Computed values

Task: estimate the r²SCAN result for BiC4Gd4Sb [P4/mmm].
Answer: net magnetic moment μ 2.80 μB per atom

Task: estimate the HSE06+BSE result for Mg2O4SnZn [C2/m].
Answer: binding energy of the first direct exciton 0.475 eV, lowest bright exciton energy 1.321 eV and strong-absorption onset (α = 10 μm⁻¹) 1.190 eV

Q: What does HSE give for FeNiPt2 [P4/mmm] (+2.25% shear deformation between [110] and [001])?
A: The calculated E_gap is 0.00 eV.

Experiment gives unstrained SnTe (Fm-3m) a volume of 31.55 Å³/atom (diffraction).
Task: estimate the r2SCAN+rVV10 result for SnTe [Pnma] (+0.5% axial strain in the [010] direction).
Answer: V/N 32.4 Å^3/atom

Task: estimate the GFN1-xTB (tight binding) result for AlGa4InN6 [Cmmm] (+0.8% axial strain in the [001] direction).
Answer: min. optical phonon freq. at Γ (imag. as negative) -62.53 cm^-1

Task: estimate the DD-r2SCANH result for IrSi4O10 [P4/ncc].
Answer: maximum local spin moment 1.620 μ_B

Q: What does SOGGA give for Mg4O5Sn [I4]?
A: The formation energy from the elements is -2.26 eV atom⁻¹.

Task: estimate the mBJ result for Cd2GeN4Si [I-42m].
Answer: calculated direct gap E_g,dir 1.681 eV

Q: What does v2-sregTM give for CoGeHf [Pnma] (+2.4% (001) biaxial strain) (remark: doubtful: the average over energy may be far from the value at the Fermi level itself, and can even change the other way)?
A: The near-Fermi-level density of states (DOS, window half-width ≈ 0.4 eV) is 0.692 states/eV per atom.

Q: What does HSE give for CrNi3Pt4 [I4/mmm] (-3.6% [001] uniaxial strain, lateral dimensions fixed)?
A: The calculated E_gap is 0.00 eV.

Task: estimate the HSE06+D3 result for AgH4NSe4W [I-4].
Answer: calculated E_gap 1.93 eV

Task: estimate the MACE-MPA-0 (machine-learned potential) result for Ca2PtO4 [Cmmm].
Answer: compression modulus 97 GPa

Q: What does r²SCAN give for RuCu3Al3 [R3m] (-1% uniaxial strain along [11-20])?
A: The V/N is 13.3 Å^3/atom.

Q: What does r²SCAN give for AuCuPd6 [P4/mmm] (-2.4% axial strain in the [001] direction) (remark: doubtful)?
A: The near-Fermi-level density of states (DOS, window half-width ≈ 0.2 eV) is 0.965 states/eV per atom.

Task: estimate the PBEsol+DMFT result for CoTa [Pm-3m] (under biaxial strain of -3% in the (001) plane, other dimensions fixed) (remark: not the ground state).
Answer: maximum PM-phase persistent d-shell moment 0.535 μ_B, largest instantaneous d-shell magnetic moment 1.502 μ_B and quasi-particle mass in units of the bare band mass 1.643

Task: estimate the PET-OMat-S+D3(BJ) (machine-learned potential) result for In3SSe2 [P3m1].
Answer: V/N 28.2 Å^3/atom